DFT results

AsAuCs$_{2}$ (Cmcm), under biaxial strain of +1.5% in the (001) plane, other dimensions fixed by HSE → theoretical electronic band gap 1.53 eV
Al$_{7}$As$_{6}$P (R3m) by HISS → theoretical electronic band gap 2.36 eV
CdS$_{5}$Zn$_{4}$ (R3m) by HSE → theoretical electronic band gap 2.76 eV [experiment: CdS5Zn4 (alloy, F-43m): band gap 3.25 eV (film, 190 nm, optical absorption)]
HgMg$_{3}$S$_{3}$Te (Pmm2) by optB86b-vdW → theoretical electronic band gap 0.77 eV
In$_{4}$SSe$_{5}$ (Cm), uniaxial strain ∥ [010]: +2.4%, transverse dimensions constant by optB88-vdW → theoretical electronic band gap 0.51 eV
CaHfP (P4/nmm) by HSE → theoretical electronic band gap 0.00 eV
GaPSe$_{3}$Te (P1) by r2SCANh+SOC → theoretical electronic band gap 1.48 eV
Br$_{6}$InRbSn (P312) by WC → theoretical electronic band gap 1.92 eV
AlInSe$_{3}$TeZn (P1) by WC → theoretical electronic band gap 1.19 eV
tetragonal potassium azide, -2% [100] uniaxial strain by HSE → theoretical electronic band gap 5.54 eV
MnRu$_{3}$V$_{2}$ (P4/mmm) by GGA-PBEsol (remark: not the ground state) → theoretical electronic band gap 0.00 eV
HgPb$_{4}$Te$_{6}$Zn (P3m1) by PBEsol+D3 → theoretical electronic band gap 0.54 eV
CaSnSb2O8 (Cmmm) by HSE → theoretical electronic band gap 2.65 eV
WNi4 (I4/m), -1.2% uniaxial strain along [110] by GGA-PBEsol → theoretical electronic band gap 0.00 eV
IrTi$_{7}$ (Pm$\bar{3}$) by HSE → theoretical electronic band gap 0.00 eV
AgBaNaS$_{4}$Sn (I$\bar{4}$), 2 GPa by PBEsol+SOC → theoretical electronic band gap 1.15 eV
BaZrAs2O8 (P-3) by DD-r2SCANH+SOC → theoretical electronic band gap 7.85 eV
BiLi$_{3}$SSe$_{3}$ (Cm) by GGA-PBEsol → theoretical electronic band gap 0.64 eV
T′-La2CuO4 (I4/mmm), -0.75% biaxial strain in the (100) plane by r²SCAN → theoretical electronic band gap 0.00 eV
GaPt$_{10}$Sn (P$\bar{1}$) by HSEsol → theoretical electronic band gap 0.00 eV
Hf$_{4}$RhZn (P4/mmm), +1% (001) biaxial strain by GGA-PBEsol → theoretical electronic band gap 0.00 eV
GeSi$_{7}$Ta$_{2}$W$_{2}$ (I4mm) by HSE → theoretical electronic band gap 0.00 eV
Au$_{2}$CuPt$_{3}$ (P$\bar{3}$m1) by HSE → theoretical electronic band gap 0.00 eV
Pb$_{2}$SSnTe$_{2}$ (P3m1), 1.5 GPa by HLE16 → theoretical electronic band gap 1.13 eV